First-principles data

ScHf2Zn2 (Cmcm)
functional: r²SCAN
first-neighbor distance r(Hf–Zn): 2.77 Å
first-neighbor distance r(Sc–Zn): 2.89 Å

PuPd$_{6}$Au (P4/mmm, tetragonal)
functional: r²SCAN
Pd–Pd nearest-neighbor distance: 2.83 Å
first-neighbor distance r(Pd–Au): 2.84 Å
first-neighbor distance r(Pu–Pd): 2.84 Å

TiAs (P6$_{3}$/mmc, hexagonal)
functional: r²SCAN
interband part of Im ε(ω) at a photon energy of 3 eV: 15
interband part of Im ε(ω) at a photon energy of 5 eV: 8.7

ordered HfGa$_{0.5}$Al$_{0.5}$ (P2$_{1}$/m, monoclinic)
functional: r²SCAN
electron occupation of the 3p subshell per aluminum atom: 2.2
normalized first moment of the occupied Al 3p projected density of states about E$_{F}$: -3.03 eV

Ag$_{3}$MnI$_{2}$Cl$_{6}$ (C2/m, monoclinic)
functional: r2SCAN+U+rVV10
DOS at the Fermi level (SOC included): 0.42 per eV per atom

MnNi2Cu (P4/mmm)
functional: r²SCAN
Bader partial charge averaged over Mn sites: 0.62 e
Bader partial charge averaged over Ni sites: -0.29 e
Bader partial charge averaged over Cu sites: -0.04 e

Li$_{3}$CdGa (P2$_{1}$/m, monoclinic)
functional: r²SCAN
average volume of lithium atoms by Bader partitioning: 3.9 Å^3
average volume of cadmium atoms by Bader partitioning: 36.8 Å^3
average volume of gallium atoms by Bader partitioning: 34.6 Å^3

La3Au2Al4 (C2/m)
functional: r²SCAN
first-neighbor distance r(Au–Al): 2.52 Å
La–La nearest-neighbor distance: 3.25 Å
first-neighbor distance r(La–Al): 3.27 Å

Ni$_{2}$GaGe$_{2}$ (Pmmn, orthorhombic)
functional: r²SCAN
volume per atom: 13.9 Å^3/atom

Ba$_{2}$AlO$_{3}$F (P4/nmm, tetragonal)
functional: r²SCAN
energy offset between the first and second valence bands: 0.00 eV

Nd$_{4}$V$_{5}$Si$_{4}$O$_{22}$ (P$\bar{1}$, triclinic)
functional: r2SCAN+U
volume per atom: 11.6 Å^3/atom
lab value: Nd4V5Si4O22 (C2/m): volume = 11.53 Å³/atom (293 K, diffraction)

NbRhIrZn (I$\bar{4}$m2, tetragonal)
functional: r²SCAN
(ρλ)_max (worst transport axis): 36.5 ×10⁻¹⁶ Ω m²